At the r²SCAN level, rhombohedral CuMg8Al15O32 in R-3m (remark: the magnetic order is undecided) shows a max. atomic moment of 1.03 μ_B, a net magnetization of 0.04 T and an E(lowest non-FM order) − E(FM) of 0.0 meV per magnetic atom.

According to r²SCAN+rVV10, patronite VS4 has a max. atomic moment of 0.96 μ_B, a net magnetization of 0.00 T and an E(lowest non-FM order) − E(FM) of -117 meV per magnetic atom.

At the r²SCAN+rVV10 level, monoclinic NaNd2OsO6 in P2_1/c (remark: 4f moments left out) shows a max. atomic moment of 1.37 μ_B, a net magnetization of 0.00 T and an E(lowest non-FM order) − E(FM) of -13 meV per magnetic atom. In the lab, NaNd2OsO6 (P21/c) shows an ordered moment of 1.6 μB (double perovskite, for Nd, neutron powder diffraction).

According to r²SCAN+U, norbergite-type Fe3BO6 has a max. atomic moment of 3.89 μ_B, a net magnetization of 0.00 T and an E(lowest non-FM order) − E(FM) of -199 meV per magnetic atom.